DFT results

DD-r2SCANH gives HfN2Zn (space group P3m1) (uniaxial strain ∥ [0001]: +1.5%) a calculated min. direct gap of 3.788 eV.
DFT (r2SCAN) predicts that AlSb (aluminium antimonide) (space group Pa-3) has an average volume per atom of 27.0 Å³/atom. When AlSb (F-43m) is measured, the volume is 28.86 Å³/atom (diffraction).